Q: What does r2SCAN+rVV10 give for Y$_4$PtTeSe$_2$ (P2/m, #10)?
A: The cell volume per atom is 25 A^3/atom.

Task: estimate the r2SCAN+rVV10 result for BaPd2Bi2 (P21/m).
Answer: cell volume per atom 26 A^3/atom

Task: estimate the DFT (r2SCAN) result for Sc2ZnGa5 (Pbam).
Answer: cell volume per atom 17 A^3/atom

Task: estimate the DFT (r2SCAN) result for VCoSi (P2$_1$/m, #11).
Answer: cell volume per atom 12 A^3/atom
Experiment gives VCoSi (Pnma) a volume of 12.23 Å³/atom (293 K, diffraction).

Q: What does DFT (r2SCAN) give for La3MgPt2AuIn2 (Amm2)?
A: The cell volume per atom is 24 A^3/atom.

Q: What does DFT (r2SCAN) give for Sc$_5$Hf (Amm2, #38)?
A: The cell volume per atom is 24 A^3/atom.

Q: What does r2SCAN+rVV10 give for C22H34N2Ni2O20 (P-1)?
A: The cell volume per atom is 9 A^3/atom.

Task: estimate the DFT (r2SCAN) result for Rb$_3$AmO$_4$ (P2/c, #13).
Answer: cell volume per atom 20 A^3/atom

Q: What does r2SCAN+rVV10 give for C$_{16}$H$_{11}$N$_5$S$_2$ (P-1, #2)?
A: The cell volume per atom is 10 A^3/atom.

Q: What does r2SCAN+rVV10 give for RuHBrCl$_6$ (C2, #5)?
A: The cell volume per atom is 25 A^3/atom.

Task: estimate the r2SCAN+rVV10 result for La$_3$TiSb$_5$ (P6$_3$/mcm, #193).
Answer: cell volume per atom 28 A^3/atom

Q: What does DFT (r2SCAN) give for Ag$_2$Au$_6$Si (P-62m, #189)?
A: The cell volume per atom is 17 A^3/atom.

Q: What does DFT (r2SCAN) give for Ba2Pt6SiSb (C2/m)?
A: The cell volume per atom is 23 A^3/atom.

Q: What does DFT (r2SCAN) give for Sc$_3$Rh (Immm, #71)?
A: The cell volume per atom is 20 A^3/atom.

Q: What does DFT (r2SCAN) give for Ca5P8 (C2/m)?
A: The cell volume per atom is 22 A^3/atom.

Task: estimate the r2SCAN+rVV10 result for Na$_2$BiAsSe$_4$ (P2/m, #10).
Answer: cell volume per atom 25 A^3/atom